Calculated properties

Experimentally, AgAlS2 (I-42d) has a band gap of 3.13 eV (single crystal, room-temperature gap). With r2SCAN+D3(BJ), we obtain for chalcopyrite AgAlS2 (I-42d) a calculated band gap Eg of 2.5 eV.
Calculations on VWGe4 (C2/m) with HISS yield a calculated band gap Eg of 0.0 eV.
Calculations on Bi1 La1 O6 Sr2 (R-3, #148) (on the lattice of Ca2LaBiO6) with HSE06 hybrid DFT yield a calculated band gap Eg of 4.1 eV.
Calculations on Mg3 S3 Te1 Zn1 (R3m, #160) (on the lattice of Cd3ZnS3Te) with HISS yield a calculated band gap Eg of 3.1 eV.